First-principles data

With DFT (PBE), we obtain for rhombohedral GaAlO3 (space group R-3) (+1.2% biaxial strain parallel to (10-10)) a cell volume per atom of 9.6 Å3/atom.
Calculations on monoclinic ordered Si0.5Sn0.5 (space group Cm) (+2% biaxial strain parallel to (001)) with DFT (PBE) yield a cell volume per atom of 28.8 Å3/atom.
With DFT-LDA, we obtain for GeSiO4 (space group P21) (+3% biaxial strain in the (001) plane) a cell volume per atom of 14.6 Å3/atom.
With DFT (PBE), we obtain for orthorhombic Fe2PdZn (space group Pmm2) a cell volume per atom of 15.5 Å3/atom.
Calculations on rhombohedral BiSbSe3 (space group R3m) with PET-OMAD-S+D3(BJ) (machine-learned potential) yield a cell volume per atom of 25.7 Å3/atom.
With RPBE, we obtain for CuO (space group P42/mmc) a cell volume per atom of 11.7 Å3/atom. As measured, CuO (C2/c) has a volume of 10.11 Å³/atom (diffraction).
With r2SCAN+rVV10, we obtain for hexagonal ordered Ge0.5Si0.5C (space group P-6m2) (+0.75% biaxial strain parallel to (0001)) a cell volume per atom of 15.4 Å3/atom.
Calculations on wurtzite gallium phosphide (-0.5% uniaxial strain parallel to [11-20]) with DFT (PBEsol) yield a cell volume per atom of 20.0 Å3/atom. As measured, unstrained GaP (F-43m) has a volume of 20.24 Å³/atom (diffraction).
Calculations on monoclinic SnSi5C6 (space group Cm) with GFN1-xTB (tight binding) yield a cell volume per atom of 11.6 Å3/atom.
Calculations on wurtzite InSb (space group P63mc) (+1% biaxial strain in the (11-20) plane) with revPBE+D3(BJ) yield a cell volume per atom of 35.2 Å3/atom. When unstrained InSb (F-43m) is measured, the volume is 34.12 Å³/atom (diffraction).
With MACE-MPA-0 (machine-learned potential), we obtain for rhombohedral ordered Ga0.6Al0.4Sb (space group R3m) (+3% uniaxial strain parallel to [1-100]) a cell volume per atom of 30.3 Å3/atom.
With PBE+U, we obtain for AgSnFe2F9 (space group C2/c) a cell volume per atom of 14.3 Å3/atom.
Calculations on trigonal NbPtSSe3 (space group P3m1) with PBE+D3(BJ) yield a cell volume per atom of 20.4 Å3/atom.
With PET-OMat-S (machine-learned potential), we obtain for orthorhombic W2Ti2Si3Ge (space group Pmm2) a cell volume per atom of 15.0 Å3/atom.
Calculations on rutile titanium dioxide (space group P4_2/mnm) with MACE-MPA-0 (machine-learned potential) yield a cell volume per atom of 10.7 Å3/atom. In experiments on it, the volume is 10.39 Å³/atom (300 K, diffraction).
With MS2, we obtain for tetragonal PbCaZr2O6 (space group I-42m) a cell volume per atom of 13.5 Å3/atom.
With MACE-MPA-0 (machine-learned potential), we obtain for monoclinic Pb4SnTe5 (space group C2/m) (-0.5% biaxial strain parallel to (100)) a cell volume per atom of 34.7 Å3/atom.
With DFT (PBEsol), we obtain for hexagonal ZrNbN2 (space group P-6m2) a cell volume per atom of 11.1 Å3/atom.
Calculations on rhombohedral HgRuP2 (space group R3m) with DFT (PBE) yield a cell volume per atom of 21.2 Å3/atom.
With PET-OMat-S (machine-learned potential), we obtain for Sb4Ga4P5As3 (space group Cm) a cell volume per atom of 25.2 Å3/atom.
Calculations on trigonal Nb2N (diniobium nitride) (space group P-3m1) with DFT (PBE) yield a cell volume per atom of 13.8 Å3/atom.
Calculations on trigonal ordered Ga0.5Al0.5N (space group P3m1) (-1.6% biaxial strain parallel to (10-10)) with DFT (PBE) yield a cell volume per atom of 11.0 Å3/atom.
Calculations on hexagonal Cs6O2ICl (space group P-6m2) with DFT (r2SCAN) yield a cell volume per atom of 39.1 Å3/atom.
Calculations on monoclinic Nb2W2Mo (space group Cm) (-1.5% biaxial strain parallel to (001)) with DFT (PBEsol) yield a cell volume per atom of 16.0 Å3/atom.
With DFT (PBEsol), we obtain for NiAs-type TiAs (space group P63/mmc) a cell volume per atom of 17.1 Å3/atom.
Calculations on B2 CoAl (space group Pm-3m) with EAM (force field) yield a cell volume per atom of 13.1 Å3/atom.
With PBE+U, we obtain for orthorhombic Gd2Ir5B4 (space group Pbam) a cell volume per atom of 13.5 Å3/atom.
Calculations on Ni (space group Fm-3m) with DFT (PBE) yield a cell volume per atom of 10.9 Å3/atom. In experiments on it, the volume is 10.94 Å³/atom (293 K, diffraction).
With PET-OMat-S (machine-learned potential), we obtain for Cs2NaSbCl6 double perovskite (space group Fm-3m) a cell volume per atom of 32.9 Å3/atom.
Calculations on CsSnBr2I (space group Amm2) with PBE+D3(BJ) yield a cell volume per atom of 42.6 Å3/atom.
With DFT (PBEsol), we obtain for cubic AgSe3 (space group Im-3m) a cell volume per atom of 20.4 Å3/atom.
With DFT (r2SCAN), we obtain for Heusler TiNi2Ga (space group Fm-3m) a cell volume per atom of 12.4 Å3/atom. Experimentally, TiNi2Ga (Fm-3m) has a volume of 12.71 Å³/atom (diffraction).